At the PBE level, Ru₂Br₃I₃ (Amm2, orthorhombic) shows a density of states within about 0.2 eV of the Fermi level of 0.779 states/eV per atom.

At the PET-OMat-S (machine-learned potential) level, TaNbCN (P3m1, trigonal) shows an elastic constant C44 of 152.3 GPa, a Poisson's ratio (Hill average) of 0.250, a longitudinal speed of sound in a polycrystal of 7.028 km/s, a transverse speed of sound in a polycrystal of 4.059 km/s and an elastic Debye temperature of 597.3 K.

At the PBEsol level, In₂AlSb₃ (P3̄m1, trigonal) shows a density of states within about 0.2 eV of the Fermi level of 0.578 states/eV per atom.

According to LDA, LiAlSe₂ (R3̄m, rhombohedral) has a density of 4.455 g/cm³, a mean distance to the nearest neighbour of 2.579 Å, a lattice constant a of 3.637 Å, a lattice constant c of 18.73 Å and a mean distance from the Se site to its 6 nearest neighbours of 2.618 Å.

At the PBE level, TaNbC₂ (P6̄m2, hexagonal) (+3% [112̄0] uniaxial strain, lateral dimensions fixed) (remark: doubtful) shows an energy relative to the unstrained cell of 10.45 meV/atom.

At the PBE level, HfZr₃S₈ (P4̄m2, tetragonal) shows a lowest optical phonon at the zone centre (negative if imaginary) of -65.40 cm⁻¹.

According to PBE, PtNi3Ge2Si2 (Pm) (-3% uniaxial strain along [001]) has a longest distance from Ni to its first shell of neighbours of 2.909 Å and a mean transverse strain of 0.997 %.

At the PET-MAD-S 1.6 (machine-learned potential) level, HfWO₅ (Pmn2₁, orthorhombic) (at 5 GPa) shows a volume of 14 Å³/atom.

At the r2SCAN level, a freestanding sheet of SnS₂ shows a computed band gap of 2.0 eV.

At the PBE+U level, Eu₂SnO₄ (P4₂/ncm, tetragonal) shows a volume of 15 Å³/atom.

At the HSE06 level, GeSi₃ (P2/m, monoclinic) shows a computed smallest direct gap of 1.173 eV.

At the LDA+SOC level, YNbSe₂Te₂ (P6̄m2, hexagonal) (using the InNbSe₂Te₂ cell parameters) shows a computed band gap of 0.0 eV.

According to SevenNet-l3i5 (machine-learned potential), WRu (R3̄m, rhombohedral) has a volume of 15 Å³/atom.

According to PBEsol, orthorhombic MgSiN2 (Pna21) (+2% biaxial strain in the (010) plane) has a hole mass (harmonic mean over directions) of 1.449 m_e, an energy relative to the unstrained cell of 7.485 meV/atom and a mean in-plane stress, positive in tension of 5.664 GPa.

At the PBE+D3(BJ) level, HfSnS₂Se₂ (P2/m, monoclinic) (-0.5% (100) biaxial strain) shows a volume of 24 Å³/atom.

According to MACE-MPA-0 (machine-learned potential), Sn₂HfGeP₄ (Cm, monoclinic) has a volume of 27 Å³/atom.

According to PBEsol, YO (F4̄3m, cubic) (+2% (110) biaxial strain) has a density of 4.805 g/cm³, a mean distance to the nearest neighbour of 2.270 Å, a shortest distance from O to its first shell of neighbours of 2.270 Å, a longest distance from O to its first shell of neighbours of 2.282 Å and a strain normal to the (110) plane of -1.569 %.

According to PBEsol, AgIn₅S₈ (F4̄3m, cubic) (remark: doubtful) has a density of states within about 0.4 eV of the Fermi level of 0.035 states/eV per atom.

At the GW (G0W0 from PBE) level, HfZrTiSiO₈ (I4̄m2, tetragonal) (+2% (110) biaxial strain) shows a computed band gap of 5.7 eV.

At the HSE06@PBE level, W2MoO9 (P-3m1) (+3% biaxial strain in the (0001) plane, other dimensions held) shows a computed band gap of 1.8 eV.

According to PBE, MoWO₆ (P4mm, tetragonal) has a volume of 14 Å³/atom.

According to MACE-MPA-0+D3(BJ) (machine-learned potential), In₂Al₂PSb₃ (Pmm2, orthorhombic) has a bulk modulus of 57 GPa.

According to PBEsol, MnNbBi2 (P-3m1) has a density of states within about 0.2 eV of the Fermi level of 0.551 states/eV per atom, a mean Fermi velocity of 2.759 10⁵ m/s, a spin polarisation near the Fermi level of -15.65 % and a largest spin moment on one atom of 3.447 μB.

According to PBE, TmCo₂Ge₃ (Pbcm, orthorhombic) (remark: 4f levels left out) has a computed gap between filled and empty bands at the mesh's k-points, which can be wider than the band gap (0 if under 0.1 eV) of 0.00 eV.

At the PET-OMat-S (machine-learned potential) level, Si5C4Ge (Imm2) shows a formation energy of 0.0 eV/atom.

According to SCAN, ZrW₂N₃ (P3̄m1, trigonal) has a density of states within about 0.2 eV of the Fermi level of 0.397 states/eV per atom.

According to GW (G0W0 from PBE), BN (Fmm2, orthorhombic) has a computed band gap of 5.0 eV. Experiment gives BN (hexagonal (h-BN), P63/mmc) a band gap of 5.8 eV (reflection).

According to PBE, HfAg₃ (Pm3̄m, cubic) has a lowest optical phonon at the zone centre (negative if imaginary) of 73.51 cm⁻¹.

At the PBE level, Ru shows a volume of 14 Å³/atom. As measured, Ru (P63/mmc) has a volume of 13.57 Å³/atom (diffraction).

According to PBE+U, CdZnO₂ (P3m1, trigonal) (at 5 GPa) has a computed band gap of 0.2 eV.

According to GW (G0W0 from PBE), tetragonal PbTiO3 (P4mm) (-2.4% biaxial strain in the (001) plane) has a computed smallest direct gap of 4.386 eV.

According to LDA, Al₂Pb (I4/mmm, tetragonal) has a density of states within about 0.2 eV of the Fermi level of 0.485 states/eV per atom and a mean Fermi velocity of 11.00 10⁵ m/s.